Computed values

PET-OMat-S (machine-learned potential) predicts that Ti$_{6}$AgGe (P-6m2) has a volume per atom of 16.7 Å^3/atom.
DFT (LDA) gives GaAlAsBi (P3m1) a volume per atom of 26.7 Å^3/atom.
MACE-MPA-0 (machine-learned potential) gives molybdenum(VI) oxide (P4/ncc) a volume per atom of 14.6 Å^3/atom. Measurements on MoO3 (Pnma) find a volume of 12.69 Å³/atom (diffraction).
hybrid DFT (HSE06) predicts that V$_{2}$CrMo$_{2}$ (I4mm) has a volume per atom of 13.5 Å^3/atom.
BEEF-vdW gives Al$_{2}$TaC$_{3}$ (P-3m1) a volume per atom of 10.4 Å^3/atom.
DFT (PBEsol) gives MgZn2O3 (I-4m2) (+2% biaxial strain in the (001) plane) a volume per atom of 11.9 Å^3/atom.
DFT (r2SCAN) gives AgIn$_{5}$Te$_{8}$ (P-42m) a volume per atom of 36.0 Å^3/atom.
DFT (LDA) gives KSrRhF$_{6}$ (P312) a volume per atom of 15.6 Å^3/atom.
DFT (PBEsol) gives TaTi$_{2}$C (P6$_{3}$/mmc) a volume per atom of 13.9 Å^3/atom.
PBEsol+D3(BJ) predicts that RbAgBr$_{2}$ (P4/nmm) has a volume per atom of 30.7 Å^3/atom.
optB88-vdW predicts that CsRbH2 (R3m) has a volume per atom of 29.1 Å^3/atom.
SOGGA gives Hf$_{2}$GaC (P6$_{3}$/mmc) a volume per atom of 15.8 Å^3/atom.